crystal & space group & case & method & remark & result & measured \\
\hline
divanadium nitride & I4$_{1}$/amd & - & DFT-PBEsol & - & theoretical density 6.155 g/cm3; average nearest-neighbor distance 1.929 Å; a-axis lattice constant 3.967 Å; unit-cell parameter c 7.948 Å; average of the 3 shortest interatomic distances from the V site 1.966 Å & V2N (hexagonal, P-31m): density 5.99 g/cm³ (theoretical density) \\
Al2NP & P3m1 & - & DFT-PBE & - & theoretical density 2.691 g/cm3; average nearest-neighbor distance 2.037 Å; a-axis lattice constant 3.487 Å; unit-cell parameter c 5.799 Å; mean first-shell distance ⟨R⟩ for the Al site 2.030 Å & - \\
copper germanium telluride & Cc & - & DFT-PBEsol & - & theoretical density 6.158 g/cm3; average nearest-neighbor distance 2.541 Å; a-axis lattice constant 7.257 Å; unit-cell parameter b 12.59 Å; unit-cell parameter c 7.293 Å; conventional-cell β 109.4 ° & Cu2GeTe3 (phase not stated): density 5.95 g/cm³ (300 K) \\
LaAl2BiO6 & R32 & - & DFT-PBE & - & theoretical density 7.430 g/cm3; average nearest-neighbor distance 2.028 Å; a-axis lattice constant 5.414 Å; unit-cell parameter c 13.15 Å; average of the 6 shortest interatomic distances from the Al site 1.928 Å & - \\
olivine-type lithium nickel phosphate & - & - & DFT-PBEsol & not the ground state & theoretical density 3.946 g/cm3; average nearest-neighbor distance 1.694 Å; a-axis lattice constant 9.972 Å; unit-cell parameter b 5.816 Å; unit-cell parameter c 4.662 Å; average of the 6 shortest interatomic distances from the Ni site 2.064 Å & a = 10.02 Å (olivine, orthorhombic Pnma, Pnma setting, on the paper's own axes) \\
Cl$_{6}$CsKPb$_{2}$ & P4/mmm & - & DFT-PBEsol & - & theoretical density 3.772 g/cm3; average nearest-neighbor distance 3.025 Å; a-axis lattice constant 5.598 Å; unit-cell parameter c 11.23 Å; average of the 6 shortest interatomic distances from the Pb site 2.802 Å & - \\
BInNP & P3m1 & - & rev-vdW-DF2 & - & theoretical density 5.126 g/cm3; average nearest-neighbor distance 2.083 Å; a-axis lattice constant 2.923 Å; unit-cell parameter c 14.94 Å; mean first-shell distance ⟨R⟩ for the In site 2.931 Å & - \\
TaWO4 & I41md & - & DFT-PBEsol & - & theoretical density 10.41 g/cm3; average nearest-neighbor distance 1.990 Å; a-axis lattice constant 6.936 Å; unit-cell parameter c 5.688 Å; average of the 6 shortest interatomic distances from the W site 2.012 Å & - \\
Bi$_{2}$BrO$_{4}$Y & P4/mmm & - & DFT-PBE & - & theoretical density 7.541 g/cm3; average nearest-neighbor distance 2.431 Å; a-axis lattice constant 3.913 Å; unit-cell parameter c 9.356 Å; average of the 8 shortest interatomic distances from the Y site 2.396 Å & a = 3.868, c = 9.144 Å (diffraction) \\
vanadium(IV) sulfide & P$\bar{3}$m1 & - & PBE+D3(BJ) & - & theoretical density 3.994 g/cm3; average nearest-neighbor distance 2.331 Å; a-axis lattice constant 3.139 Å; unit-cell parameter c 5.608 Å; average of the 6 shortest interatomic distances from the V site 2.331 Å & a = 3.22 Å \\
TiCSi2O8 & P3 & - & DFT-PBE & - & theoretical density 2.130 g/cm3; average nearest-neighbor distance 1.538 Å; a-axis lattice constant 5.065 Å; unit-cell parameter c 8.563 Å; average of the 4 shortest interatomic distances from the Ti site 1.816 Å & - \\
SiSn & Pm-3m & - & DFT-PBEsol & - & theoretical density 5.924 g/cm3; average nearest-neighbor distance 2.990 Å; a-axis lattice constant 3.452 Å; d$_{min}$(Sn–any atom) 2.990 Å & - \\
Cl$_{6}$CsRbZr & F$\bar{4}$3m & +0.8% uniaxial strain parallel to [110] & DFT-PBE & - & theoretical density 2.900 g/cm3; average nearest-neighbor distance 2.765 Å; shortest center-to-vertex distance in the Cs coordination polyhedron 3.748 Å; distance from Cs to its farthest first-shell neighbor 3.781 Å; strain averaged over the two transverse directions -0.211 % & - \\
Co$_{2}$GePt$_{2}$Si$_{3}$ & Pm & - & DFT-PBEsol & - & theoretical density 10.30 g/cm3; average nearest-neighbor distance 2.298 Å; a-axis lattice constant 5.297 Å; unit-cell parameter b 3.391 Å; unit-cell parameter c 5.969 Å; conventional-cell β 90.57 ° & - \\
NiPb$_{2}$Se$_{2}$Te & P3m1 & - & DFT-PBEsol & - & theoretical density 8.743 g/cm3; average nearest-neighbor distance 2.749 Å; a-axis lattice constant 3.831 Å; unit-cell parameter c 11.34 Å; average of the 6 shortest interatomic distances from the Ni site 2.538 Å & - \\
AuCoV$_{2}$ & P4/mmm & - & DFT-PBEsol & - & theoretical density 11.09 g/cm3; average nearest-neighbor distance 2.351 Å; a-axis lattice constant 3.182 Å; unit-cell parameter c 5.292 Å; average of the 10 shortest interatomic distances from the Co site 2.521 Å & - \\
SnGeSb4S8 & Cm & - & DFT-PBEsol & - & theoretical density 4.577 g/cm3; average nearest-neighbor distance 2.537 Å; a-axis lattice constant 12.28 Å; unit-cell parameter b 5.457 Å; unit-cell parameter c 11.11 Å; conventional-cell β 114.2 ° & - \\
NbAg & R-3m & - & DFT-PBEsol & - & theoretical density 9.758 g/cm3; average nearest-neighbor distance 2.810 Å; a-axis lattice constant 2.810 Å; unit-cell parameter c 14.98 Å; d$_{min}$(Ag–any atom) 2.810 Å & - \\
C$_{2}$Cu$_{3}$Ru$_{3}$Sc$_{2}$ & P$\bar{4}$m2 & - & DFT-PBE & - & theoretical density 7.668 g/cm3; average nearest-neighbor distance 2.161 Å; a-axis lattice constant 4.047 Å; unit-cell parameter c 8.037 Å; average of the 2 shortest interatomic distances from the Cu site 1.998 Å & - \\
H$_{4}$MgSr & Cmc2$_{1}$ & - & DFT-PBE & - & theoretical density 2.555 g/cm3; average nearest-neighbor distance 2.011 Å; a-axis lattice constant 3.958 Å; unit-cell parameter b 13.57 Å; unit-cell parameter c 5.615 Å; mean first-shell distance ⟨R⟩ for the H site 1.959 Å & a = 3.966, b = 13.685, c = 5.575 Å (295 K, neutron powder diffraction, on the paper's own axes) \\
AuBrClIn & Amm2 & - & rev-vdW-DF2 & - & theoretical density 7.068 g/cm3; average nearest-neighbor distance 2.512 Å; a-axis lattice constant 3.564 Å; unit-cell parameter b 5.517 Å; unit-cell parameter c 10.21 Å; average of the 5 shortest interatomic distances from the Au site 2.892 Å & - \\
NiRe$_{2}$Sn & Ama2 & - & DFT-PBE & - & theoretical density 14.80 g/cm3; average nearest-neighbor distance 2.592 Å; a-axis lattice constant 4.412 Å; unit-cell parameter b 9.746 Å; unit-cell parameter c 5.739 Å; average of the 12 shortest interatomic distances from the Re site 2.812 Å & - \\
ClCsIK & P4/mmm & - & DFT-PBEsol & - & theoretical density 3.071 g/cm3; average nearest-neighbor distance 3.423 Å; a-axis lattice constant 5.139 Å; unit-cell parameter c 6.845 Å; average of the 6 shortest interatomic distances from the K site 3.563 Å & - \\
AlBP$_{2}$ & Cm & - & DFT-PBEsol & - & theoretical density 2.413 g/cm3; average nearest-neighbor distance 2.005 Å; a-axis lattice constant 14.03 Å; unit-cell parameter b 3.310 Å; unit-cell parameter c 6.117 Å; conventional-cell β 104.9 ° & - \\